DFT results

compound; space group; method; enthalpy of formation [eV atom⁻¹]; experimental value
ErAl2Ge2; P-3m1, trigonal; DFT-r2SCAN; -0.5; -
Cu6TaNbSe8; F-43m, cubic; DFT-r2SCAN; -0.6; -
RaSc2O2; I4/mmm, tetragonal; r²SCAN+rVV10; -2.4; -
FeCd11As24; C222; r²SCAN+rVV10; -0.1; -
Ti3SiC2; P63/mmc; DFT-PBEsol; -0.9; -
TlBiO3; R3c; DFT-r2SCAN; -1.0; -
Cd2Sn2SbAs3; C2, monoclinic; r²SCAN+rVV10; -0.1; -
Sc16OsW15N48; P1, triclinic; DFT-r2SCAN; -1.1; -
MgTi4N5; Immm; DFT-r2SCAN; -1.8; -
orthorhombic SiP; -; r²SCAN+rVV10; -0.2; formation enthalpy = -61.9 kJ/mol (298 K)
CaZr4(PO4)6; R-3, rhombohedral; r²SCAN+rVV10; -3.0; -
ScMoGe; Pnma, orthorhombic; DFT-r2SCAN; -0.6; -
Ag2In2SiS6; Cc; DFT-r2SCAN; -0.6; -
Cd8Si8CSb15; C2, monoclinic; HSEsol; 0.1; -
MgCdSeS; P3m1, trigonal; DFT-r2SCAN; -1.2; -
monoclinic FeAsO4; P21/c; DFT-HSE06; -1.5; formation enthalpy = -899 kJ/mol (298.15 K, calorimetry)
Y3Zn11; Immm, orthorhombic; DFT-r2SCAN; -0.4; -
Li4Zr3S8; P4132; DFT-r2SCAN; -1.7; -
Ni2Si3; P63/mmc; DFT (LDA); -0.5; -
NbSi15B8P8; C2, monoclinic; DFT-r2SCAN; -0.1; -
half-Heusler LiZnP; -; DFT-r2SCAN; -0.7; -
Ag16TiGe7O24; P1, triclinic; DFT-HSE06; -1.0; -
Sc2PdIn; P4/mmm, tetragonal; DFT-r2SCAN; -0.7; -
Ca2Mn3O8; C2/m, monoclinic; DFT-HSE06; -2.2; -